Formula & Symmetry & Case & lab value & Method & Remark & Result \\
\hline
RaBaSrSe3 & C2/m & - & - & PET-MAD-S 1.6 (machine-learned potential) & - & bulk modulus 38 GPa \\
alpha-quartz germanium(IV) oxide & P3_121, No. 152 & sheared by +2.25% between the [1-100] and [11-20] axes & unstrained GeO2 (hexagonal, quartz type, P3121): band gap 6.6 eV & PBEsol+D3 & - & calculated band gap 3.5 eV \\
Ag2 Ba1 P2 & I4/mmm, No. 139 & - & - & MACE-MPA-0 (machine-learned potential) & - & formation energy -0.5 eV per atom \\
Mo2 Nb1 & Cmcm, No. 63 & - & - & TM & - & volume 16 Å³ per atom \\
Pb3 S2 Se3 Zn2 & R3m, No. 160 & - & - & r2SCAN & without LO-TO splitting & highest zone-center phonon frequency 254 cm⁻¹ \\
As2 In3 N1 & I-4m2, No. 119 & - & - & PBEsol & - & formation energy 0.0 eV per atom \\
D0a NbNi3 & - & +1% uniaxial strain parallel to [010] & unstrained NbNi3 (Pmmn): volume 12.44 Å³/atom (diffraction) & r2SCAN+rVV10 & - & volume 12 Å³ per atom \\
Ca1 Cl2 Cs2 I2 & I4/mmm, No. 139 & -1.5% uniaxial strain parallel to [100] & - & r2SCAN & - & static dielectric constant 6 \\
Co1 Si1 Y1 & P4/nmm, No. 129 & - & - & r2SCAN & - & lowest optical phonon at the zone centre (negative if imaginary) 139.9 cm⁻¹ \\
Sn2SiC & P3m1 & - & - & mBEEF & - & calculated band gap 0.0 eV \\
AgAl7 & Fm-3m & - & - & EAM (force field) & - & longitudinal speed of sound in a polycrystal 5.782 km/s; transverse speed of sound in a polycrystal 2.684 km/s; elastic Debye temperature 352.4 K \\
Al1 P1 Se1 Zn1 & R3m, No. 160 & ε_biax = +2.4% in the (0001) plane, all other strains zero & - & PBEsol & - & lowest optical phonon at the zone centre (negative if imaginary) 79.80 cm⁻¹ \\
Ag1 Ga1 S3 Zn1 & Cm, No. 8 & - & - & HSE06 & - & formation energy -0.7 eV per atom \\
Ge1 Ti1 & P2_1/m, No. 11 & - & - & LDA & - & density of states within about 0.4 eV of the Fermi level 0.497 states/eV per atom \\
Al3 Co2 Cu1 & Cmmm, No. 65 & - & - & mBEEF & - & volume 12 Å³ per atom \\
α-TiAu & - & +0.8% uniaxial strain parallel to [001] & - & PBEsol & without LO-TO splitting & highest zone-center phonon frequency 288 cm⁻¹ \\
Ag1 Cu1 Sb1 & F-43m, No. 216 & - & - & HSE12+SOC & - & calculated band gap 0.0 eV \\
As2 Hg1 Sr2 & Cmc2_1, No. 36 & - & - & PET-MAD-S 1.6 (machine-learned potential) & - & bulk modulus 40 GPa \\
In2Ga3Al2Sb7 & R3m & - & - & PBEsol & - & formation energy -0.1 eV per atom \\
CuPt-ordered GaAlAs2 & - & -0.75% (0001) biaxial strain & - & LDA & - & calculated smallest direct gap 0.802 eV \\
In3PAsSb & C2221 & - & - & r2SCAN & - & formation energy -0.3 eV per atom \\
ScIn3Se4Te2 & Cm & - & - & rVV10 & - & volume 30 Å³ per atom \\
bismuth orthoniobate & Cmc2_1, No. 36 & -1% (001) biaxial strain & unstrained BiNbO4 (phase not stated): band gap 3.5 eV & r2SCAN+D3(BJ) & - & calculated band gap 2.8 eV \\
TlGeSbCl6 & P312 & - & - & r2SCAN & - & volume 32 Å³ per atom \\